At the PBEsol on HSE06 bands+SOC level, ordered Sc0.5In0.25Ga0.25N (Cmmm) (+1.2% biaxial strain in the (100) plane) shows a directionally averaged electron mobility at 300 K of 1255 cm²/(V s), an electron mobility (strain-plane average, 300 K) of 1173 cm²/(V s) and a μe at 300 K (⊥ strained plane) of 1419 cm²/(V s).

At the PBEsol on HSE06 bands+SOC level, BaMgTe2 (R-3m) shows a directionally averaged electron mobility at 300 K of 58.98 cm²/(V s), a basal-plane electron mobility at 300 K of 56.99 cm²/(V s), a c-axis electron mobility μn (300 K) of 62.97 cm²/(V s), a μh (300 K, directional average) of 67.59 cm²/(V s), a hole mobility perpendicular to the c axis at 300 K of 50.05 cm²/(V s) and a hole drift mobility μp (∥ c, T = 300 K) of 102.7 cm²/(V s).

At the PBEsol on HSE06 bands+SOC level, SbP3 (R3) shows a directionally averaged electron mobility at 300 K of 64.78 cm²/(V s), a basal-plane electron mobility at 300 K of 35.76 cm²/(V s), a c-axis electron mobility μn (300 K) of 122.8 cm²/(V s), a μh (300 K, directional average) of 78.21 cm²/(V s), a hole mobility perpendicular to the c axis at 300 K of 66.57 cm²/(V s) and a hole drift mobility μp (∥ c, T = 300 K) of 101.5 cm²/(V s).

As measured, CdS (P63mc) has an electron mobility of 0.034 m²/(V s) (300 K, intrinsic), an electron mobility of 265 cm²/(V s) (in the basal plane, 295 K, drift mobility, time of flight), an electron mobility of 250 cm²/(V s) (295 K) and a hole mobility of 0.005 m²/(V s) (300 K, pure). At the PBEsol on HSE06 bands+SOC level, greenockite (CdS) shows a directionally averaged electron mobility at 300 K of 386.1 cm²/(V s), a basal-plane electron mobility at 300 K of 389.0 cm²/(V s), a c-axis electron mobility μn (300 K) of 380.4 cm²/(V s), a μn (∥ stress, 300 K) of 389.0 cm²/(V s), a mean transverse electron mobility (⊥ to the loading axis, 300 K) of 384.7 cm²/(V s) and a μh (300 K, directional average) of 23.80 cm²/(V s).

According to PBEsol on HSE06 bands+SOC, ZnSiN2 (P3m1) (at 12 GPa) has a directionally averaged electron mobility at 300 K of 386.3 cm²/(V s), a basal-plane electron mobility at 300 K of 407.5 cm²/(V s), a c-axis electron mobility μn (300 K) of 343.9 cm²/(V s), a μh (300 K, directional average) of 34.26 cm²/(V s), a hole mobility perpendicular to the c axis at 300 K of 44.15 cm²/(V s) and a hole drift mobility μp (∥ c, T = 300 K) of 14.46 cm²/(V s).

At the PBEsol on HSE06 bands+SOC level, Hf2N2S (P-3m1) shows a directionally averaged electron mobility at 300 K of 151.1 cm²/(V s), a basal-plane electron mobility at 300 K of 175.7 cm²/(V s), a c-axis electron mobility μn (300 K) of 102.0 cm²/(V s), a μn (∥ stress, 300 K) of 102.0 cm²/(V s), a mean transverse electron mobility (⊥ to the loading axis, 300 K) of 175.7 cm²/(V s) and a μh (300 K, directional average) of 164.1 cm²/(V s).

According to PBEsol on HSE06 bands+SOC, GaAl2BN4 (I-4) (-3% biaxial strain in the (001) plane) has a directionally averaged electron mobility at 300 K of 418.9 cm²/(V s), an electron mobility (strain-plane average, 300 K) of 465.4 cm²/(V s), a μe at 300 K (⊥ strained plane) of 326.1 cm²/(V s), a μh (300 K, directional average) of 73.72 cm²/(V s), an average hole mobility in the strained plane at 300 K of 76.92 cm²/(V s) and a p-type carrier mobility at 300 K, perpendicular to the plane of applied strain of 67.33 cm²/(V s).

According to PBEsol on HSE06 bands+SOC, ordered In0.5Ga0.5S0.5Se0.5 (P3m1) (+0.75% biaxial strain in the (0001) plane) has a directionally averaged electron mobility at 300 K of 546.5 cm²/(V s), an electron mobility (strain-plane average, 300 K) of 499.3 cm²/(V s), a μe at 300 K (⊥ strained plane) of 640.8 cm²/(V s), a μh (300 K, directional average) of 79.48 cm²/(V s), an average hole mobility in the strained plane at 300 K of 27.75 cm²/(V s) and a p-type carrier mobility at 300 K, perpendicular to the plane of applied strain of 182.9 cm²/(V s).